## Cs<sub>2</sub>GeRnF<sub>6</sub> (I4/mmm)
HSE06 results
theoretical band-gap energy: 7.01 eV

## Li<sub>2</sub>PdCl<sub>4</sub> (C2/m)
HSEsol results
ΔH<sub>f</sub>: -1.41 eV per atom

## sodium metathioantimonite (NaSbS<sub>2</sub>) (R-3m)
r²SCAN results
theoretical smallest direct band-gap energy E<sub>g</sub>,dir: 1.45 eV
experiment: NaSbS2 (alloy, Fm-3m): smallest direct gap 2.0 eV (film, optical absorption)

## lithium manganese(II) phosphate (LiMnPO<sub>4</sub>) (I-4)
r2SCAN+U results
net magnetization: 0.00 μB per atom